{"formula": "MnY4N5", "sg": "P3m1", "xc": "DFT (r2SCAN)", "mass per unit volume [g/cm³]": 5.73, "E_hull (compound itself excluded from the hull) [meV/atom]": 24, "E_coh per atom [eV per atom]": 6.03, "total DOS at the Fermi energy [per eV per atom]": 0.05}
{"formula": "Ru2SiO6", "sg": "P-421m", "xc": "DFT (r2SCAN)", "average volume per atom [Å³/atom]": 9.6}
{"formula": "MgSiO3", "sg": "Pnma", "observed": "MgSiO3 (perovskite, Pnma): bulk modulus 254 GPa (K' fixed at 4, high-pressure X-ray diffraction)", "xc": "DFT (r2SCAN)", "incompressibility [GPa]": 139}
{"formula": "Bi2Se3", "sg": "R-3c", "observed": "Bi2Se3 (trigonal layered, R-3m): band gap 0.2 eV (optical measurement)", "xc": "hybrid DFT (HSE06)", "theoretical minimum direct band gap [eV]": 1.31}
{"formula": "TiMnN2", "sg": "P2/c", "case": "(20-1) surface plane", "xc": "DFT (r2SCAN)", "surface energy σ [J/m^2]": 1.68}
{"formula": "FeYSi2", "sg": "Cmcm", "xc": "DFT (r2SCAN)", "incompressibility [GPa]": 117}
{"formula": "GaSiBO5", "sg": "Pnma", "xc": "DFT (r2SCAN)", "total magnetic moment per atom [μ_B/atom]": 0.00}
{"formula": "Tl2Se2O7", "sg": "P1", "case": "(1-10) surface plane", "xc": "DFT (r2SCAN)", "surface energy σ [J/m^2]": 0.11}
{"formula": "Mn3CuNaSe4", "sg": "P-43m", "xc": "DFT (r2SCAN)", "maximum magnetic moment on an individual atom [Bohr magnetons]": 4.29, "magnetic polarization J [T]": 0.00, "energetic preference for ferromagnetism over the lowest-lying alternative ordering [meV per magnetic atom]": -91}
{"formula": "CoPO4", "sg": "Pnma", "xc": "r2SCAN+U", "average volume per atom [Å³/atom]": 11.2}
{"formula": "VZn3O5", "sg": "Pca21", "xc": "r2SCAN+U", "formation energy [eV per atom]": -1.95}
{"formula": "Rh4O3", "sg": "I41/amd", "xc": "DFT (r2SCAN)", "mass per unit volume [g/cm³]": 8.74, "E_hull (compound itself excluded from the hull) [meV/atom]": 253, "E_coh per atom [eV per atom]": 4.71, "total DOS at the Fermi energy [per eV per atom]": 0.96}
{"formula": "Ti2Nb7WTe4Se12", "sg": "P-6m2", "xc": "DFT (r2SCAN)", "maximum magnetic moment on an individual atom [Bohr magnetons]": 0.84, "magnetic polarization J [T]": 0.00, "unsigned degree of spin polarisation at E_F [%]": 0.00, "energetic preference for ferromagnetism over the lowest-lying alternative ordering [meV per magnetic atom]": -81}
{"formula": "OsTc5Re3Ge", "sg": "Pm", "xc": "DFT (r2SCAN)", "mass per unit volume [g/cm³]": 15.23, "E_hull (compound itself excluded from the hull) [meV/atom]": 19, "E_coh per atom [eV per atom]": 6.64, "total DOS at the Fermi energy [per eV per atom]": 0.68}
{"formula": "SbSe", "sg": "P-3m1", "xc": "r2SCAN+D4", "average volume per atom [Å³/atom]": 28.3}
{"formula": "Ti3Zn2O8", "sg": "P-4", "case": "(210) surface plane", "xc": "DFT (r2SCAN)", "remark": "may be polar", "surface energy σ [J/m^2]": 0.86}
{"formula": "Sc2LaGe3", "sg": "Cmcm", "xc": "DFT (r2SCAN)", "average volume per atom [Å³/atom]": 21.7}
{"formula": "Cr2NbC2", "sg": "P-3m1", "xc": "DFT (PBEsol)", "formation energy [eV per atom]": -0.26}
{"formula": "KNaMoO4", "sg": "Pnma", "xc": "hybrid DFT (HSE06)", "theoretical minimum direct band gap [eV]": 6.37, "theoretical energy gap including spin-orbit interaction [eV]": 6.36, "mass per unit volume [g/cm³]": 3.05, "E_hull (compound itself excluded from the hull) [meV/atom]": 16}
{"formula": "MnSrO4", "sg": "I41/a", "xc": "DFT (r2SCAN)", "incompressibility [GPa]": 78}
{"formula": "MgSi5", "sg": "P4/nmm", "xc": "DFT (r2SCAN)", "average volume per atom [Å³/atom]": 17.3}
{"formula": "Zn3TeS2", "sg": "P31", "xc": "DD-RSH-CAM with spin-orbit coupling", "theoretical DD-RSH-CAM minimum direct gap minus fundamental gap [eV]": 0.00}
{"formula": "V4Ti8Sr11NaN24", "sg": "P4mm", "xc": "DFT (PBEsol)", "average volume per atom [Å³/atom]": 13.9}
{"formula": "MnTi7HfB18", "sg": "P6mm", "xc": "r2SCAN+DMFT at 600 K with a fixed double counting", "percentage of magnetic-ion-derived states at the poorer edge of the DMFT gap E_g, reported as 0 if E_g is zero or set by a wide band [%]": 0.00}